With PBEsol, we obtain for B20 ruthenium monosilicide (uniaxial strain ∥ [111]: +1.5%) a cell volume per atom of 13.0 Å^3/atom.
With PET-OMAD-S (machine-learned potential), we obtain for GeSi2N4 [No. 9] a cell volume per atom of 10.2 Å^3/atom.
With PET-OMAD-S (machine-learned potential), we obtain for BiSc3N4 [No. 12] a cell volume per atom of 12.5 Å^3/atom.
In experiments on unstrained BaTiO3 (R3m), the volume is 12.85 Å³/atom (diffraction). Calculations on rhombohedral BTO (biaxially strained by +1.2% in the (0001) plane) with LDA yield a cell volume per atom of 12.6 Å^3/atom.